DFT results

Crystal, Symmetry, System, expt., Theory, Remark, Result
CuAlSe₂, R3m, -, -, r²SCAN+D3(BJ)-ATM, -, formation enthalpy -0.64 eV atom⁻¹
Nb2WSi6, C222, -, -, WC, -, formation enthalpy -0.54 eV atom⁻¹
SrPtO3, Cmcm, -, -, PET-OMat-S+D3(BJ) (machine-learned potential), -, average volume per atom 12.6 A^3/atom
ReRh₂, Immm, -, -, r²SCAN, -, density of states within about 0.2 eV of the Fermi energy 0.827 states/eV per atom; average Fermi velocity 4.814 10⁵ m/s
tetragonal LaNbO₄, -, -, LaNbO4 (C2/c): volume = 13.85 Å³/atom (diffraction), r²SCAN+rVV10, -, average volume per atom 14.0 A^3/atom
Ca₅Se₄Te, I4/m, -1% equibiaxial strain in (001), -, r²SCAN+D3(BJ)-ATM, -, average volume per atom 26.5 A^3/atom
LaGa₂Al₂, I4/mmm, -, -, GGA-PBEsol, -, formation enthalpy -0.52 eV atom⁻¹
B19 TiAu, Pmma, -, -, PET-OMat-S (machine-learned potential), without LO-TO splitting, maximum zone-center phonon frequency (no LO-TO splitting) 196 cm⁻¹